{"compound": "RuCrTi2", "space_group": "No. 225", "method": "SevenNet-l3i5 (machine-learned potential)", "average volume per atom [Å³ per atom]": 14.5}
{"compound": "GaSCl", "space_group": "No. 38", "system": "under biaxial strain of -0.75% in the (001) plane", "method": "HSE06+D3", "average volume per atom [Å³ per atom]": 27.7}
{"compound": "Sc2CoSnGe", "space_group": "C2/m", "method": "SevenNet-l3i5 (machine-learned potential)", "average volume per atom [Å³ per atom]": 18.8}
{"compound": "Cu12PtNi", "space_group": "No. 2", "method": "EAM (force field)", "average volume per atom [Å³ per atom]": 11.7}
{"compound": "C6H2F4O2", "space_group": "No. 14", "system": "pressurized to 1 GPa", "method": "rVV10", "average volume per atom [Å³ per atom]": 9.9}
{"compound": "Ir2Au3PtFe2", "space_group": "No. 47", "system": "under biaxial strain of -1.6% in the (010) plane", "method": "DFT (PBEsol)", "average volume per atom [Å³ per atom]": 14.7}
{"compound": "Na4TaNb3N8", "space_group": "P-4", "method": "SevenNet-l3i5 (machine-learned potential)", "average volume per atom [Å³ per atom]": 16.2}
{"compound": "molybdic anhydride-II", "space_group": "No. 11", "system": "under biaxial strain of -1% in the (001) plane", "lab value": "unstrained MoO3 (Pnma): volume = 12.69 Å³/atom (diffraction)", "method": "DFT (LDA)", "average volume per atom [Å³ per atom]": 11.8}